Calculated properties

Compound	Symmetry	Case	Functional	Result	experiment
CdCu$_{2}$SiTe$_{2}$S$_{2}$	No. 5	-	HSE06	κ$_{ph}$ at room temperature along the most thermally conductive direction, from the BTE at the HSE06 level 3.65 W m-1 K-1	-
wurtzite MgTe	-	carriers: holes	PBEsol, with HSE06's band energies	acoustic scattering fraction of the p-type resistivity ρ$_{ac}$/ρ (nearest 5%) 15 %; hole DOS effective mass from the HSE06 band structure 1.54 m0	-
lutetium nickel phosphide Lu$_{2}$NiP$_{2}$	No. 115	-	r²SCAN	magnetic moment 0.00 μB/atom	-
Mn$_{4}$CoPd$_{3}$ intermetallic	No. 229	-	r²SCAN	E$_{f}$ -0.36 eV/atom	-
pyrochlore AgSbO$_{3}$	-	-	r²SCAN	average volume per atom 13.6 Å3/atom	volume = 13.44 Å³/atom (298 K, diffraction)
Ca$_{2}$MgC$_{3}$O$_{9}$	No. 9	-	r²SCAN	Debye velocity v$_{D}$ 4.05 km s⁻¹; longitudinal sound velocity along the fastest direction 7.93 km s⁻¹; minimum acoustic velocity v$_{min}$ over all propagation directions 3.10 km s⁻¹; acoustic impedance Z (polycrystal) 18.7 MRayl; Cahill's glass limit of the phonon thermal conductivity at room temperature 1.25 W m-1 K-1	-
Ir2Pt3P10	P21/c	-	HSEsol	magnetic moment 0.00 μB/atom	-
LaScGaN3	Cc, no. 9	-	at 0 K, r²SCAN	largest clamped electro-optic coefficient 5.50 pm/V; maximum ratio of clamped n³r to the dielectric constant in the field direction 4.10 pm/V; n³r^S in the optimum orientation 85.9 pm/V	-
Mg3VS4	P4/mmm	-	HSE06	calculated band-gap energy 2.84 eV	-
strontium iron niobium oxide Sr$_{3}$Fe$_{2}$Nb$_{4}$O$_{11}$	No. 123	-	r²SCAN	E$_{f}$ -2.67 eV/atom	-
vanadium molybdenum carbide V$_{4}$MoC$_{4}$	No. 87	-	r²SCAN	shear modulus μ 173 GPa; Young's modulus of elasticity 425 GPa	-
Sn$_{4}$BiPTe$_{4}$	No. 160	-	HSE06	calculated band-gap energy 0.00 eV	-
strontium nickel hydride SrNiH$_{3}$	No. 221	-	r²SCAN	smallest eigenvalue of the plasma frequency tensor 4.90 eV; ratio of the second-largest to the largest principal plasma energy 1; solar absorptance α$_{s}$ (flat surface) 44 %; daylight transmittance at a film thickness of 200 nm 6 %; −Re(ε)/Im(ε) at a wavelength of 555 nm 0.00; reflectivity R(λ = 555 nm) 14 %	-
P$_{2}$S$_{3}$ (0 1 0)	No. 14	-	r²SCAN+rVV10	IP 6.18 eV	-
PaZr5N6	C2/m	-	r²SCAN	E$_{f}$ -1.90 eV/atom	-
LaRbSiO$_{4}$	No. 19	temperature: 300, mass of: Rb, mass: 204.4	Boltzmann equation in PET-MAD, on a structure that the potential relaxed and DFT didn't, with Rb's mass set to 204.4	average κ$_{L}$ at room temperature (MLIP, BTE, one element's mass modified) 1.99 W m-1 K-1; κ$_{L}$ along the highest-κ$_{L}$ direction with one element's mass modified (BTE, MLIP, 300 K) 2.38 W m-1 K-1; lattice thermal conductivity along the least conductive direction at room temperature (BTE, machine-learned potential, atomic mass of one element changed) 1.65 W m-1 K-1; ratio of maximum to minimum directional lattice thermal conductivity at room temperature from the Boltzmann transport equation with a machine learning potential and a modified atomic mass for one element 1.44; directionally averaged lattice thermal conductivity of the isotopically pure crystal at room temperature from the Boltzmann transport equation using a machine-learned interatomic potential, with a modified mass for one element 2.00 W m-1 K-1; mean frequency-normalised phonon broadening at room temperature from Boltzmann transport using an ML force field with one element's atomic mass artificially changed 1.96 %	-
CoSbSe	No. 198	carriers: both	HSE06 with spin-orbit coupling where it matters, over all directions	average electron effective mass 1.83 m0	-
lutetium telluride LuTe	No. 187	-	r²SCAN+rVV10	incompressibility 71 GPa	-
Cd$_{4}$CeSr$_{4}$LiAs$_{7}$	No. 194	-	r²SCAN	average volume per atom 26.1 Å3/atom	-
Zn3Sn	Fm-3m	-	r²SCAN	square root of the Fermi-surface average of v_F² 15.26 10⁵ m/s; intraband plasma frequency for a-axis polarisation 11.27 eV; unscreened plasma frequency along b 11.27 eV; c-axis plasma energy ħω_p 11.27 eV	-
calcium silicide Ca$_{2}$Si	No. 194	-	HSE06+D3	calculated band-gap energy 0.66 eV	Ca2Si (Pnma): band gap = 0.9 eV (298 K, from conductivity slope or optical absorption edge, not stated which)
Nb$_{8}$Ca$_{4}$Sr$_{2}$BaKO$_{24}$	No. 47	-	r²SCAN, for the best-conducting or the mean polarisation	lowest plasmon energy (best-conducting or mean polarization) 2.08 eV	-
PtGa$_{4}$ intermetallic	No. 229	-	r²SCAN	crystallographic density D$_{x}$ 8.05 g/cm³; energy relative to the most stable decomposition products 301 meV/atom; cohesion energy 3.48 eV/atom; DOS(E$_{F}$) 0.49 per eV per atom	-
beta-As$_{2}$Te$_{3}$	-	-	r²SCAN+rVV10	average volume per atom 28.4 Å3/atom	As2Te3 (C2/m): volume = 28.45 Å³/atom (diffraction)